Computed values

Ba<sub>2</sub>MgCl<sub>4</sub>I<sub>2</sub> (space group I4/mmm), P = 0.5 GPa by DFT (PBEsol) => hole conductivity effective mass (directional harmonic mean) 1.226 m_e
SrPbTi<sub>2</sub>O<sub>6</sub> (space group Imm2) by PBE+U (remark: doubtful) => hole conductivity effective mass (directional harmonic mean) 1.403 m_e
demicheleite-(Cl) (BiSCl) (space group Pnma) by PBE+D3 => hole conductivity effective mass (directional harmonic mean) 0.695 m_e
Mg<sub>3</sub>PSb (space group P3m1) by GLLB-SC => hole conductivity effective mass (directional harmonic mean) 0.333 m_e
CaSO<sub>4</sub> (space group F-43m), -1% [111] uniaxial strain by RPBE (remark: doubtful) => hole conductivity effective mass (directional harmonic mean) 4.236 m_e
CdMnSe2 (space group Cm) by revTPSS (remark: doubtful) => hole conductivity effective mass (directional harmonic mean) 1.009 m_e
2H-WSe<sub>2</sub>, sheared by +1.5% between the [1-100] and [0001] axes by GFN1-xTB (tight binding) => hole conductivity effective mass (directional harmonic mean) 0.771 m_e, strain energy per atom 0.226 meV/atom, τ 0.247 GPa [observed: WSe2 (1H monolayer, P63/mmc): hole mass 0.42 m_e (monolayer, doped, scanning SET compressibility)]
monoclinic ZrO<sub>2</sub>, +2.25% biaxial (001) strain at constant perpendicular cell length by DFT (LDA) => hole conductivity effective mass (directional harmonic mean) 2.208 m_e, strain energy per atom 18.86 meV/atom, mean in-plane normal stress in the tension-positive convention 11.23 GPa
Rb<sub>2</sub>KAsF<sub>6</sub> (space group Fm-3m), sheared by +1.5% between the [001] and [110] axes by DFT (LDA) (remark: doubtful) => hole conductivity effective mass (directional harmonic mean) 1.849 m_e
vacancy-ordered double perovskite Cs<sub>2</sub>HfCl<sub>6</sub>, (110) biaxial strain, ε = +1.5% by DFT (PBEsol) (remark: doubtful) => hole conductivity effective mass (directional harmonic mean) 1.918 m_e
GeS<sub>2</sub> (space group P6<sub>2</sub>22) by DFT (PBE) (remark: doubtful) => hole conductivity effective mass (directional harmonic mean) 1.389 m_e
TiSiC<sub>2</sub> (space group P3m1) by DFT (r2SCAN) (remark: doubtful) => hole conductivity effective mass (directional harmonic mean) 0.671 m_e
GaAl<sub>2</sub>N<sub>3</sub> (space group Pm), +1% [010] uniaxial strain, lateral dimensions fixed by DFT (PBE) => hole conductivity effective mass (directional harmonic mean) 0.598 m_e, strain energy per atom 1.212 meV/atom, σ (uniaxial, tension positive) 3.667 GPa
TiO<sub>2</sub> (space group P3<sub>1</sub>21), +0.5% [0001] uniaxial strain by GFN1-xTB (tight binding) => hole conductivity effective mass (directional harmonic mean) 2.625 m_e, strain energy per atom 0.060 meV/atom, σ (uniaxial, tension positive) 0.213 GPa [observed: unstrained TiO2 (anatase, I41/amd): hole mass 0.8 m_e]
ScGa2AlO6 (space group Cm), +4.5% biaxial strain in the (001) plane, other dimensions held by DFT (LDA) (remark: doubtful) => hole conductivity effective mass (directional harmonic mean) 1.174 m_e, strain energy per atom 49.82 meV/atom
NaLaZr<sub>2</sub>O<sub>6</sub> (space group Pmma), Pmma ordered phase, 67% dissimilar pairs by DFT (PBEsol) => hole conductivity effective mass (directional harmonic mean) 1.772 m_e, highest phonon frequency at q = 0 for the cell used in the calculation 784.2 cm^-1, ΔE vs. Imm2 order -11.35 meV/atom